Pt4Ni3Pd3Cu2 (I4/mmm) by GGA-PBEsol -> volume per atom 13.3 Å³/atom
Ta2W3Al6 (Amm2) by r²SCAN -> volume per atom 15.6 Å³/atom
Cs2CdGeO4 (No. 82) by GGA-PBEsol -> volume per atom 19.2 Å³/atom
CoSn4 (No. 125) by SevenNet-0 (machine-learned potential) -> volume per atom 23.2 Å³/atom
LaLu3Co2Sn5 (No. 8) by GGA-PBEsol -> volume per atom 22.4 Å³/atom
ZnO2 (No. 225) by MACE-MPA-0 (machine-learned potential) -> volume per atom 10.5 Å³/atom
Mn4CoPt3 (No. 47) by PET-OMat-S (machine-learned potential) -> volume per atom 14.4 Å³/atom
NbVMoAl (Ama2) by BEEF-vdW -> volume per atom 15.7 Å³/atom
Sr8Si3GeO16 (P1) by r²SCAN -> volume per atom 14.3 Å³/atom
Mn2FeB2 (P4/mbm) by GGA-PBEsol -> volume per atom 8.4 Å³/atom
In2Al (C2/c) by PET-MAD-S 1.6 (machine-learned potential) (remark: doubtful) -> volume per atom 23.0 Å³/atom
RhAsP (P21/c) by GGA-PBEsol -> volume per atom 16.0 Å³/atom
La3Pd2Pt2Ga4 (Immm) by GGA-PBEsol -> volume per atom 20.7 Å³/atom
Sc5AuAl4 (No. 123) by r²SCAN -> volume per atom 19.3 Å³/atom
YRu2CP (Cmcm) by PET-OMAD-S (machine-learned potential) -> volume per atom 14.2 Å³/atom
ScPd5Zn4 (No. 123) by GGA-PBEsol -> volume per atom 14.4 Å³/atom
Ta2VRh3Ni6 (C2/m) by GGA-PBEsol -> volume per atom 12.4 Å³/atom
Rh2CoRu5Ni4 (Cm) by GGA-PBEsol (remark: doubtful: it relaxed to a cell whose proportions differ from the given one's by over 8%) -> volume per atom 12.3 Å³/atom
Mg3Y2 (No. 123) by GGA-PBEsol -> volume per atom 25.8 Å³/atom
Zn2SeTe (No. 122) by SG4 -> volume per atom 25.0 Å³/atom
stannite-type Cu2HgGeS4 by WC -> volume per atom 19.8 Å³/atom [measured: volume = 19.84 Å³/atom (diffraction)]
HfCu4Zn4 (No. 139) by r²SCAN -> volume per atom 13.7 Å³/atom
ZrNiB4 (No. 65) by r²SCAN -> volume per atom 8.9 Å³/atom
Sr2PtNiO6 (R-3) by r²SCAN -> volume per atom 11.7 Å³/atom
KTlI2 (No. 12) by TPSS -> volume per atom 46.3 Å³/atom
CrBO4 (I-4) by r²SCAN -> volume per atom 12.3 Å³/atom
Co4PdAl5 (P4/mmm) by MACE-MPA-0 (machine-learned potential) -> volume per atom 12.1 Å³/atom
Bi2AlGaO6 (No. 27) by GGA-PBEsol -> volume per atom 13.5 Å³/atom
ZrNiCuAl (P-6m2) by EAM (force field) -> volume per atom 15.5 Å³/atom
L12 Ni3Ge (Pm-3m) by r²SCAN -> volume per atom 11.0 Å³/atom
Ba2AuO2F (R-3m) by GGA-PBEsol -> volume per atom 21.9 Å³/atom
PdNi3 (No. 166) by PET-OMat-S (machine-learned potential) -> volume per atom 12.1 Å³/atom